crystal	symmetry	observed	theory	volume per atom [A^3/atom]
CuCdAlS3	Cm	-	r²SCAN	20.5
Sn2Al2Ca2O9	Pbcn	volume = 12.25 Å³/atom (293 K, diffraction)	r²SCAN	12.3
germanium(IV) iodide	P2_1/c	GeI4 (Pa-3): volume = 42.02 Å³/atom (diffraction)	r2SCAN+rVV10	42.4
Ta2HfN	P4/nmm	-	r²SCAN	15.1
LaZrTa3O11	P6322	-	r2SCAN+rVV10	13.4
3R-tantalum(IV) sulfide	R3m	TaS2 (Fmm2): volume = 35.06 Å³/atom (diffraction)	optB86b-vdW	19.4
RhBaAs2	Cmcm	-	r2SCAN+rVV10	22.5
cubic antiperovskite K3OBr	-	-	r2SCAN+rVV10	27.3
BePt7S8O32	P-1	-	HSE	14.8
metallic lead	Fm-3m	volume = 30.33 Å³/atom (diffraction)	GGA-PBEsol	30.1
Ga15OsSi8Te8	C2	-	r2SCAN+rVV10	25.2
TaHfN2	Pbcm	-	OFR2	11.0
Y2ZnSe4	Fd-3m	-	r²SCAN	26.9
Cr2BaO4	Pmmn	volume = 13.37 Å³/atom (diffraction)	r2SCAN+U	13.5
SrLiSb	Pnma	volume = 27.29 Å³/atom (diffraction)	r²SCAN	27.6
Zn16AuZr2	R3m	-	r²SCAN	14.8
Sn12CuSi16P3	P1	-	r²SCAN	24.6
AlAc3Se6	Cmc2_1	-	r2SCAN+rVV10	31.7
InNb6Ta	R-3m	-	r²SCAN	18.4
Pd3Sr2	P6_3/mmc	-	r²SCAN	23.5
ordered Ge0.5Si0.5S2	I222	-	HSE	32.6
GeSeS	P2_1/c	-	r2SCAN+D4	26.1
Ga2MgGeN4	Pmn2_1	-	r2SCAN+rVV10	11.5
Ru18Sc26Li9	P4mm	-	MS2	18.6